DFT results

Crystal & Symmetry & System & Functional & Remark & Result \\
\hline
Mo$_{2}$RuB$_{2}$ & P4/mbm & - & DFT-r2SCAN & - & density 9.44 g/cm^3; energy relative to competing phases 92 meV per atom; E$_{coh}$ per atom 6.32 eV/atom; electronic density of states at the Fermi level N(E$_{F}$) 0.55 per eV per atom \\
body-centered cubic lithium(111) surface & - & - & DFT-r2SCAN & - & surface energy 0.5 J/m² \\
Ti$_{2}$W & P-3m1 & - & DFT-r2SCAN & - & density 9.48 g/cm^3; energy relative to competing phases 47 meV per atom; electronic density of states at the Fermi level N(E$_{F}$) 1.02 per eV per atom \\
Sr4Mo3O10 & I4/mmm & neutral O vacancy & DFT-r2SCAN & - & total magnetic moment difference (cell with one vacancy minus perfect cell) 0.87 Bohr magnetons \\
monoclinic double perovskite La$_{2}$MgHfO$_{6}$ & - & - & an estimate of Ce³⁺'s light (r²SCAN+U ΔSCF and a learned potential's force constants) & - & estimated Stokes shift for trivalent cerium 0.64 eV; estimated bandwidth of each component of the Ce³⁺ emission doublet at room temperature 314 meV \\
YBiO$_{3}$ & R3c & - & DFT-HSE06 & - & volume per atom 16 Å³/atom \\
NbMoB$_{3}$ & Cmcm & - & DFT-r2SCAN & - & K$_{0}$ 307 GPa \\
TaVO$_{5}$ & Pnma & - & r²SCAN for the defects, against the other code's G0W0 band edges & - & p-type pinning level above the G0W0 valence band edge 1.69 eV; n-type pinning energy below the G0W0 conduction band minimum -0.07 eV \\
Mn2CrSbO6 & R3 & - & r²SCAN+U & - & magnetization M 0.0 μB per atom \\
ScGeTe$_{4}$ & Cmc2$_{1}$ & - & r²SCAN+D4 & - & magnetization M 0.0 μB per atom \\
Tl24PbMg3Cl32 & Pm-3m & - & HSEsol & - & theoretical VBM–CBM gap 3.2 eV \\
Ga$_{2}$TeSe$_{2}$ & I4$_{1}$md & - & DD-r²SCANH with spin-orbit coupling & - & theoretical VBM–CBM gap 2.7 eV \\
Sr$_{2}$Au$_{3}$Ge$_{5}$ & Ibam & - & DFT-r2SCAN & - & magnetization M 0.0 μB per atom \\
Y$_{2}$IrO$_{6}$ & P2$_{1}$/c & - & DFT-r2SCAN & with spin-orbit coupling & energy relative to competing phases 43 meV per atom \\
Cd$_{15}$Be$_{8}$PdO$_{24}$ & P1 & - & DFT-r2SCAN & - & volume per atom 12 Å³/atom \\
EuHfN$_{2}$ & R-3m & neutral N monovacancy & DFT-r2SCAN & - & total magnetic moment difference (cell with one vacancy minus perfect cell) 0.10 Bohr magnetons \\
TlBaAg$_{2}$Te$_{4}$ & Cmcm & non-spin-polarized & DFT-r2SCAN & - & density 7.08 g/cm^3; E$_{coh}$ per atom 3.04 eV/atom; electronic density of states at the Fermi level N(E$_{F}$) 0.195 per eV per atom \\
L12 TiCo$_{3}$ & Pm-3m & transition: Curie & r²SCAN linear response, Monte Carlo & - & Curie temperature from linear response 892 K \\
BaThPd$_{2}$P$_{2}$(0001) surface & P-3m1 & - & DFT-r2SCAN & - & r²SCAN adsorption energy E$_{ads}$ of molecularly adsorbed H$_{2}$S -0.80 eV \\
Mg2HgCdS4 & I-42m & (001) surface & DFT-r2SCAN & - & surface energy 0.7 J/m² \\
Na$_{7}$Sr$_{8}$Mn$_{8}$PdH$_{48}$ & P1 & - & DFT-HSE06 & the magnetic order is undecided & maximum local moment m$_{max}$ 2.53 Bohr magnetons; magnetization 0.07 T; energy advantage of parallel spin alignment over the best alternative arrangement -2 meV per magnetic atom \\
SmFeCo & Imma & - & DFT-r2SCAN & - & volume per atom 17 Å³/atom \\
Ag$_{3}$TaTe$_{4}$ & P-43m & - & an optimally tuned hybrid (PBE-based) & - & tuned percentage of short-range HF exchange 25.8 %; ⟨r²⟩ − ⟨r⟩² of the Wannier function used for tuning 3.42 Å² \\
Sc$_{2}$GeTe$_{4}$ & C2/m & Ge antisite on the Sc site & a hydrogen-like model (on r²SCAN+rVV10's band mass) & a hydrogen-like estimate & defect acceptor level above the valence band edge 0.00 eV; deepest defect level measured from the nearest band edge 0.00 eV \\